Calculated properties

Mg2ZnO3 in P4/mmm was studied in GW (G0W0 from PBEsol), where its calculated maximum gap around the Fermi energy equals 4.275 eV and its calculated occupied-unoccupied gap equals 4.275 eV.
Br-site Cl (Cl$_{Br}$) (site 1 of 5) in CsHf$_{2}$Br$_{9}$ in P2/c (doped with 5.56% chlorine) was studied in r2SCAN+D3(BJ)-ATM, where its calculated maximum gap around the Fermi energy equals 3.433 eV and its calculated occupied-unoccupied gap equals 3.433 eV.
Si-site Ti (Ti$_{Si}$) (4-fold site) in BaSi$_{4}$O$_{9}$ in P$\bar{6}$c2 (1/8 substitution) was studied in r2SCAN, where its calculated maximum gap around the Fermi energy equals 4.118 eV and its calculated occupied-unoccupied gap equals 4.118 eV.
S-site Se (Se$_{S}$) in AgHS in C2/m (1/16 substitution) was studied in HSE06, where its calculated maximum gap around the Fermi energy equals 1.609 eV and its calculated occupied-unoccupied gap equals 1.609 eV.
Within ωB97X, a neutral C vacancy (site 4 of 6) in TiSi2C3 in Cm (48-atom cell) is found to have a calculated maximum gap around the Fermi energy of 5.453 eV, a calculated occupied-unoccupied gap of 5.453 eV, a total magnetic moment per cell of 2 Bohr magnetons and a largest on-site spin moment of 0.570 Bohr magnetons.
Within GFN1-xTB (tight binding), a neutral Ag vacancy in Ag4Br3I in I-42m (32-atom cell) is found to have a calculated maximum gap around the Fermi energy of 2.713 eV and a calculated occupied-unoccupied gap of 0.000 eV. When undoped AgBr0.75I0.25 (alloy, Fm-3m) is measured, the band gap is 2.45 eV (4.2 K, analysis of the indirect optical absorption edge).
MgPb$_{2}$Se$_{3}$ in P$\bar{3}$m1 was studied in BLYP+SOC, where its calculated maximum gap around the Fermi energy equals 0.247 eV and its calculated occupied-unoccupied gap equals 0.247 eV.
Si-site Pb (Pb$_{Si}$) in silica (SiO$_{2}$) in I$\bar{4}$2d (1/16 substitution) was studied in DD-r2SCANH, where its calculated maximum gap around the Fermi energy equals 7.841 eV and its calculated occupied-unoccupied gap equals 7.841 eV. Experimentally, undoped SiO2 (hexagonal, P3121) has a band gap of 8.9 eV (direct).
AcCN2F in P21/m was studied in r2SCAN, where its calculated maximum gap around the Fermi energy equals 3.950 eV and its calculated occupied-unoccupied gap equals 3.950 eV.
Within DD-PBE0, Ti-site Sb (Sb$_{Ti}$) in Cs$_{2}$Ag$_{2}$TiS$_{4}$ in P4$_{2}$/mcm (1/4 substitution) (remark: doubtful) is found to have a calculated maximum gap around the Fermi energy of 1.292 eV. Measurements on undoped Cs2Ag2TiS4 (P42/mcm) find a band gap of 2.44 eV (optical absorption).
S substituting for Se in Cs2Cd2OSe2 in C2/m (1 in 8) was studied in vdW-DF2, where its calculated maximum gap around the Fermi energy equals 1.401 eV and its calculated occupied-unoccupied gap equals 1.401 eV.
Within GW (G0W0 from r2SCAN), a neutral Ga-on-Al antisite defect (Ga$_{Al}$) (site 2 of 3) in ScGa$_{4}$Al$_{3}$N$_{8}$ in Cm (periodic cell with 32 atoms) is found to have a calculated maximum gap around the Fermi energy of 4.085 eV and a calculated occupied-unoccupied gap of 4.085 eV.